DFT results

PET-OMat-S (machine-learned potential) gives ZnNi5 [R32] (remark: without LO-TO splitting) a highest Γ-point phonon frequency of 282 1/cm. In experiments on CoPd (phase not stated) at ambient pressure, the ordered moment is 1.97 μB (for Co, neutron diffraction). r2SCAN predicts that the Co-Pd compound CoPd [R-3m] (at 3 GPa) has a N(E) within ~0.2 eV of EF of 0.970 states/eV per atom, a ⟨vF⟩ of 3.975 10⁵ m/s, a spin polarization near the Fermi level of -74.07 % and a highest spin moment of any atom of 2.103 μ_B. PBEsol+D3(BJ) predicts that Ga2Al4P3As3 [P3m1] has a formation energy of -0.38 eV per atom. r2SCAN gives the Mg-Ir-Ni-Ga compound MgIrNiGa [F-43m] a min. optical phonon freq. at Γ (imag. as negative) of 156.9 1/cm. r2SCAN+rVV10 gives MnRu8Pt2Pd [Amm2] (remark: not the ground state) a calculated band gap Eg of 0.00 eV. PET-MAD-S 1.6 (machine-learned potential) gives the Y-Au-Zn compound Y2AuZn [Fm-3m] a volume of 22.8 Å³/atom. HSE06 predicts that the indium gold aluminum antimonide In3AuAl2Sb6 [Pmm2] (on the lattice of In3GaAl2Sb6) has a calculated band gap Eg of 0.00 eV. Experimentally, As2Se3 (P21/c) has a volume of 25.93 Å³/atom (diffraction). CHGNet 0.3.0+D3(BJ) (machine-learned potential) gives diarsenic triselenide [Pnma] a volume of 23.2 Å³/atom. EAM (force field) predicts that the Co-Pd-Ni compound CoPdNi3 [Imm2] (-1.2% uniaxial strain along [001]) has a strain energy of 0.670 meV/atom and a uniaxial stress σ (positive in tension) of -1.551 GPa. PBEsol+D3(BJ) gives AgCu2SbSe4 [I-42m] (remark: doubtful: it includes the strain energy of another functional's geometry) a formation energy of -0.02 eV per atom. r2SCAN gives Cd4OS3 [Pmn21] an electron effective mass m* of 0.14 m_0. r2SCAN gives the Fe-Ir-Mn-Ga compound FeIrMnGa [F-43m] a calculated density of 11.45 g/cm3, a ⟨dNN⟩ of 2.599 Å, a lattice parameter along the a axis of 6.003 Å and a mean distance d_avg of the 8 nearest atoms from the Mn site of 2.599 Å. HSE06 predicts that ScIrCoGe [F-43m] (at 20 GPa) has a net spin moment of 0.25 μ_B/atom. PBEsol gives the Ag-In compound AgIn4 [I41/a] a formation energy of 0.00 eV per atom. Stillinger-Weber (force field) predicts that ordered Cd0.5Hg0.5Se0.25Te0.75 [Cm] has a B0 of 45 GPa. r2SCAN+rVV10 predicts that WNb3S7Te [Pm] (at 1.5 GPa) has a N(E) within ~0.4 eV of EF of 0.543 states/eV per atom.